First-principles data

When a (0001)-oriented surface of Fe$_2$Ni$_7$ (space group P$\bar{3}$1m) (18.1 Å film) is calculated with r2SCAN, the work function is 4.85 eV. When a (0001)-oriented surface of Mg$_2$PtSn (space group P6$_3$/mmc) (4.2 Å film) is calculated with LDA (remark: doubtful), the work function is 2.89 eV. When the (110) surface of BaIrIn2 (space group Cmcm) (4.1 Å film) is calculated with r2SCAN+D3(BJ)-ATM (remark: doubtful), the work function is 3.29 eV. When a sheet of MoTe2 (space group P21/m) (1 layer) is calculated with mTASK, the work function is 4.29 eV. Experimentally, MoTe2 (1T' (monoclinic), P21/m) has a work function of 4.5 eV (film, UPS). We ran HSE06 on a (110)-oriented surface of Fe$_2$Co$_3$Pt$_5$ (space group P4/mmm) (3.8 Å film) (remark: doubtful: the cells may be in different spin or electronic states, so their differences needn't come from the stated change) and found that its work function is 5.04 eV. When a (100)-oriented surface of BaFeRhAs$_2$ (space group I$\bar{4}$m2) (4.0 Å film) is calculated with HSE06 (remark: doubtful), the work function is 4.28 eV. When a (100)-oriented surface of Ti$_2$WSi$_2$ (space group P4/mbm) (9.7 Å film) is calculated with HISS+SOC, the work function is 4.36 eV. When the (10-10) surface of La3Pt2In3 (space group P-62m) (13.5 Å film) is calculated with PBEsol, the work function is 2.90 eV.